Computed values

Crystal, Symmetry, Case, Method, Remark, E_vac − EF [eV], lab value
Mo5Si3, I4/mcm, "(100) surface, outer planes as cut: Mo2/Mo2/Si2/Mo2 at depths of 0.0/0.5/1.0/1.9 Å, axes: 9.7 × 9.7 × 4.9 Å", rev-vdW-DF2, not checked against measurements, 4.39, -
Pd2Si, P-62m, "(10-11) surface, outer planes as cut: PdSi/Si/Pd/Pd at depths of 0.0/0.5/0.7/1.2 Å", r²SCAN+rVV10//rev-vdW-DF2, not checked against measurements, 4.81, Pd2Si (P-62m): work function = 5.1 eV
aluminium, Fm-3m, "(401)-oriented surface, stepped surface with (100) terraces, unreconstructed", RPBE on rescaled PBEsol geometries, not checked against measurements, 4.16, "Al (Fm-3m): work function = 4.08 eV (approximate, electrode metal)"
Ru(0001) with 25% of its top-layer atoms replaced by Zn, -, -, RPBE, the added element's arrangement is assumed, 4.68, -
Rh2Si, Pnma, "(012) surface, outer planes as cut: Rh/Rh/Rh/Rh at depths of 0.0/0.1/0.7/0.8 Å, axes: 5.5 × 3.9 × 7.4 Å", RPBE//rev-vdW-DF2, not checked against measurements, 4.46, -
WSi2, I4/mmm, "(102) surface, outer planes as cut: Si/Si/W/Si at depths of 0.0/0.4/0.8/1.2 Å, axes: 3.2 × 3.2 × 7.9 Å", r²SCAN+rVV10//rev-vdW-DF2, not checked against measurements, 5.16, WSi2 (I4/mmm): work function = 4.62 eV
nickel disilicide, Fm-3m, "(331)-oriented surface, outer planes as cut: Si/Ni/Si/Si at depths of 0.0/0.3/0.6/1.2 Å", RPBE//rev-vdW-DF2, not checked against measurements, 4.64, NiSi2 (Fm-3m): work function = 5.03 eV
"bare TiN(111), ending in Ti", -, -, RPBE, the slab's magnetism may be an artefact, 4.34, -
Ni-Al compound Ni2Al3, P-3m1, "(01-12)-oriented surface, axes: 4.0 × 4.0 × 4.9 Å", rev-vdW-DF2, not checked against measurements, 4.83, -
NiSi, Pnma, "(001) surface, MnP-type structure, axes b < a < c, 16.7 Å slab, relaxed in the 1×1 cell, cut between atomic planes 0.93 Å apart, with Si outermost on both sides", r²SCAN, -, 4.55, NiSi (Pnma): work function = 4.84 eV
platinum dialuminide, Fm-3m, "(111)-oriented surface, fluorite, relaxed 1×1 slab, thickness 17.0 Å, interlayer spacing at the cut 1.70 Å, Al termination on both faces", r²SCAN, -, 4.18, -
dinickel silicide, Pnma, "(001)-oriented surface, outer planes as cut: Ni/Ni/Si/Ni at depths of 0.0/0.9/1.2/1.9 Å, axes: 5.0 × 3.7 × 7.0 Å", RPBE//rev-vdW-DF2, not checked against measurements, 4.17, Ni2Si (Pnma): work function = 4.94 eV
metallic silver, Fm-3m, "(775)-oriented surface, stepped surface with (111) terraces, unreconstructed", RPBE on rescaled PBEsol geometries, not checked against measurements, 4.11, Ag (Fm-3m): work function = 4.3 eV (approximate)
platinum, Fm-3m, "(110)-oriented surface, slab with a stepped cut, 15.3 Å thick, in-plane periodicity 2.79 Å by 7.88 Å", r²SCAN, "a lower, probably false magnetic state was set aside", 5.49, work function = 5.4 eV ((110) face)
elemental rhodium, Fm-3m, "(553)-oriented surface, stepped surface with (111) terraces, unreconstructed", PBEsol, not checked against measurements, 5.01, Rh (Fm-3m): work function = 4.98 eV (thermionic emission)
platinum monosilicide, Pnma, "(100)-oriented surface, outer planes as cut: Si/Pt2/Si/Si at depths of 0.0/1.0/2.0/2.8 Å, axes: 5.7 × 3.6 × 6.0 Å", r²SCAN+rVV10//rev-vdW-DF2, not checked against measurements, 5.13, PtSi (Pnma): work function = 4.97 eV